{"compound": "rock salt calcium sulfide", "space_group": "#225", "observed": "smallest direct gap = 5.34 eV", "method": "GW (G0W0 from PBE)", "theoretical smallest direct gap [eV]": 5.133}
{"compound": "Br1 Cl3 Na4", "space_group": "#221", "system": "+4.5% biaxial strain in the (001) plane, other dimensions held", "method": "PBE", "theoretical smallest direct gap [eV]": 4.438}